{"formula": "orthorhombic Ir5V3", "sg": "Cmmm", "xc": "DFT-r2SCAN", "logarithmic derivative of the magnetic moment with respect to volume": 3.73, "incompressibility K [GPa]": 310}
{"formula": "monoclinic Ir5Mn", "sg": "P2/m", "xc": "DFT-r2SCAN", "logarithmic derivative of the magnetic moment with respect to volume": 1.22, "incompressibility K [GPa]": 310}
{"formula": "orthorhombic NiCrB3", "sg": "Cmcm", "xc": "DFT-r2SCAN", "logarithmic derivative of the magnetic moment with respect to volume": 1.84, "incompressibility K [GPa]": 253}
{"formula": "tetragonal AuMn7N2", "sg": "P4/mmm", "xc": "DFT-r2SCAN", "logarithmic derivative of the magnetic moment with respect to volume": 0.56, "incompressibility K [GPa]": 141}
{"formula": "hexagonal Fe3LaGe2", "sg": "P63/mmc", "xc": "DFT-r2SCAN", "logarithmic derivative of the magnetic moment with respect to volume": 0.83, "incompressibility K [GPa]": 101}
{"formula": "AlCrTiO6", "sg": "P42nm", "xc": "r2SCAN+U", "logarithmic derivative of the magnetic moment with respect to volume": 2.65, "incompressibility K [GPa]": 235}
{"formula": "triclinic Fe7Ca3Si6O24", "sg": "P1", "xc": "r2SCAN+U", "logarithmic derivative of the magnetic moment with respect to volume": 0.03, "incompressibility K [GPa]": 154}
{"formula": "monoclinic Co4La5", "sg": "C2/m", "xc": "DFT-r2SCAN", "logarithmic derivative of the magnetic moment with respect to volume": 0.95, "incompressibility K [GPa]": 29.6}
{"formula": "tetragonal ZnCo", "sg": "P4/mmm", "xc": "DFT-r2SCAN", "logarithmic derivative of the magnetic moment with respect to volume": 0.74, "incompressibility K [GPa]": 152}
{"formula": "SrLaRu2O6", "sg": "Pmn21", "xc": "DFT-r2SCAN", "logarithmic derivative of the magnetic moment with respect to volume": 0.06, "incompressibility K [GPa]": 192}
{"formula": "YMn2Si2", "sg": "I4/mmm", "xc": "DFT-r2SCAN", "logarithmic derivative of the magnetic moment with respect to volume": 0.99, "incompressibility K [GPa]": 128}
{"formula": "trigonal Y2C", "sg": "P-3m1", "xc": "r2SCAN+rVV10", "logarithmic derivative of the magnetic moment with respect to volume": 0.96, "incompressibility K [GPa]": 62.1}
{"formula": "ScTi2Ni2", "sg": "P4/mbm", "xc": "DFT-r2SCAN", "logarithmic derivative of the magnetic moment with respect to volume": 3.01, "incompressibility K [GPa]": 129}
{"formula": "orthorhombic PdCoNb", "sg": "Cmcm", "xc": "DFT-r2SCAN", "logarithmic derivative of the magnetic moment with respect to volume": 2.04, "incompressibility K [GPa]": 190}
{"formula": "tetragonal In2Pd9Mn", "sg": "P4/mmm", "xc": "DFT-r2SCAN", "logarithmic derivative of the magnetic moment with respect to volume": 0.31, "incompressibility K [GPa]": 161}
{"formula": "monoclinic CrMnTe4", "sg": "P2/m", "xc": "r2SCAN+rVV10", "logarithmic derivative of the magnetic moment with respect to volume": 0.53, "incompressibility K [GPa]": 35.4}
{"formula": "tetragonal ZnSr2Ba2", "sg": "I4/mmm", "xc": "DFT-r2SCAN", "logarithmic derivative of the magnetic moment with respect to volume": 0.68, "incompressibility K [GPa]": 13.8}
{"formula": "perovskite IrSrO3", "sg": "Pnma", "experiment": "bulk modulus = 187.1 GPa", "xc": "DFT-r2SCAN", "logarithmic derivative of the magnetic moment with respect to volume": 0.24, "incompressibility K [GPa]": 189}
{"formula": "orthorhombic CoMg4Y", "sg": "Pmma", "xc": "DFT-r2SCAN", "logarithmic derivative of the magnetic moment with respect to volume": 1.14, "incompressibility K [GPa]": 49.1}
{"formula": "ScFe2SiC", "sg": "Cmcm", "xc": "DFT-r2SCAN", "logarithmic derivative of the magnetic moment with respect to volume": 2.05, "incompressibility K [GPa]": 154}
{"formula": "tetragonal AgPdTiZr", "sg": "P4mm", "xc": "DFT-r2SCAN", "logarithmic derivative of the magnetic moment with respect to volume": 7.15, "incompressibility K [GPa]": 124}
{"formula": "rhombohedral Al15Er4Gd", "sg": "R-3m", "xc": "DFT-r2SCAN", "remark": "4f moments left out", "logarithmic derivative of the magnetic moment with respect to volume": 0.05, "incompressibility K [GPa]": 81.5}
{"formula": "triclinic Mn3Ca4SbO12", "sg": "P-1", "xc": "r2SCAN+U", "logarithmic derivative of the magnetic moment with respect to volume": 0.52, "incompressibility K [GPa]": 176}
{"formula": "monoclinic Fe2BaGeN2", "sg": "P21/m", "xc": "DFT-r2SCAN", "logarithmic derivative of the magnetic moment with respect to volume": 1.99, "incompressibility K [GPa]": 39.7}